First-principles data

HSE06+D3 run on GeCl3 (R-3), at 3 GPa finished: theoretical smallest direct gap = 5.076 eV, 50th-percentile optical transition energy = 10.34 eV
PBEsol run on SrMoO3 (Imma) finished: V/N = 12.3 Å^3/atom
PBEsol run on KRb3Li4Te4 (I4mm), -1.5% (001) biaxial strain finished: ΔE vs. the undeformed cell = 1.550 meV atom⁻¹, mean in-plane stress (negative in compression) = -0.549 GPa
PBEsol run on Cr3Mo3Si2 (R-3) finished: V/N = 12.8 Å^3/atom
HSE06+D3 run on C7H8N4Te (P21) finished: theoretical E_gap = 2.43 eV
PBEsol run on Ni3AuSn2 (P63/mmc), -0.75% (0001) biaxial strain finished: density of states within about 0.4 eV of the Fermi energy = 0.513 states/eV per atom, ΔE vs. the undeformed cell = 1.817 meV atom⁻¹, mean in-plane stress (negative in compression) = -2.328 GPa
PBEsol run on BaSr2Mg3O6 (C2) finished: E_form = -2.65 eV atom⁻¹
LDA run on Cu2MoCl6 (R-3), -0.75% (0001) biaxial strain finished: density of states within about 0.2 eV of the Fermi energy = 0.470 states/eV per atom, spin polarization near the Fermi level = 99.98 %, maximum spin magnetic moment on a single atom = 1.635 μ_B
LDA run on NbSnPtTe6 (R3) (remark: doubtful: it includes the strain energy of another functional's geometry) finished: E_form = -0.24 eV atom⁻¹
PBEsol run on BaSr3Ti4O12 (Amm2) finished: theoretical smallest direct gap = 1.864 eV; vs measured: Ba0.25Sr0.75TiO3 (alloy, Pm-3m): band gap = 3.4 eV (film, UV-vis spectrophotometry)
PBEsol run on Sr2AuO2I (R-3m) finished: G_VRH = 17.71 GPa, Hill Young's modulus E_H = 47.45 GPa, elastic stiffness constant C11 = 80.30 GPa, elastic stiffness constant C12 = 41.63 GPa, elastic stiffness constant C13 = 29.63 GPa
r²SCAN run on CeIrSn3 (I4mm) (remark: doubtful: it includes the strain energy of another functional's geometry) finished: E_form = -0.50 eV atom⁻¹
r2SCAN-L run on CsK2InBr4 (I4/mmm), pressure: 2 GPa finished: theoretical E_gap = 2.51 eV
PBEsol+SOC run on Fe3N2 (I4/mmm), spin-restricted finished: density of states within about 0.4 eV of the Fermi energy = 1.589 states/eV per atom
r2SCAN+D3(BJ) run on C8H8OS2 (P-1), +1% (001) biaxial strain finished: electron effective mass m* = 4.75 m_0
SOGGA run on YTiTaO6 (P42nm) finished: theoretical smallest direct gap = 2.337 eV
r²SCAN run on Mg2AgF5 (Cmcm), +1% biaxial strain in the (001) plane finished: theoretical smallest direct gap = 2.779 eV
AM05 run on 2H-CuAlO2, +1.5% (10-10) biaxial strain finished: electron effective mass m* = 0.60 m_0
r²SCAN run on AgAuSnO2 (C2/c) finished: length of lattice vector a = 8.260 angstrom, b-axis length = 9.131 angstrom, cell parameter along the c axis = 5.871 angstrom, calculated density = 8.937 g/cm^3, average nearest-neighbor distance = 2.097 angstrom, conventional unit cell angle β = 130.1 deg
MS-PBEl run on Pb5SnS5Se (Pm) (remark: doubtful: the gap is so narrow that the bands may be inverted) finished: directionally averaged hole effective mass (harmonic mean) = 0.118 m_0
r²SCAN run on LiCd2GaSe3S (Cc) finished: E_form = -0.89 eV atom⁻¹
r²SCAN run on Mg2RhCuO6 (R3) finished: calculated density = 5.207 g/cm^3, average nearest-neighbor distance = 1.950 angstrom, length of lattice vector a = 5.057 angstrom, cell parameter along the c axis = 13.44 angstrom, ⟨d_NN⟩ (Rh site, 6-fold coordination) = 1.969 angstrom
HSE06+D3 run on ZrSe3 (P21/m), shear strain of +1.5% between the [010] and [100] directions finished: theoretical E_gap = 1.08 eV; vs measured: unstrained ZrSe3 (ZrSe3 type, P21/m): optical gap = 1.2 eV (optical absorption)
LDA run on Ba2ZnMoO6 (Fm-3m) finished: V/N = 12.7 Å^3/atom
PET-MAD-S 1.6 (machine-learned potential) run on HfSi5C3Ge3 (P3m1) finished: V/N = 15.1 Å^3/atom
PBEsol run on Ca2PtO4 (Cmmm) finished: incompressibility = 104 GPa
LDA (VWN) run on Sc5CoGa4 (P4/mmm), -3% biaxial strain parallel to (001), zero out-of-plane strain finished: theoretical E_gap = 0.00 eV
r2SCAN+rVV10 run on HgI (I4/mmm) finished: electron effective mass m* = 0.20 m_0
DD-PBE0 run on LiAsO2 (P4/nmm) finished: theoretical E_gap = 1.29 eV
PET-OMAD-S (machine-learned potential) run on HfTiAsSb (P3m1), P3m1 ordering, 38% unlike pairs finished: E_form = -0.79 eV atom⁻¹
PBEsol run on MnFe6 (C2/m), +3% [010] uniaxial strain, lateral dimensions fixed (remark: not the ground state; doubtful) finished: net magnetic moment μ = 0.67 μ_B/atom
rev-vdW-DF2 run on rhombohedral S (R-3), +2.25% (0001) biaxial strain finished: electron effective mass m* = 0.80 m_0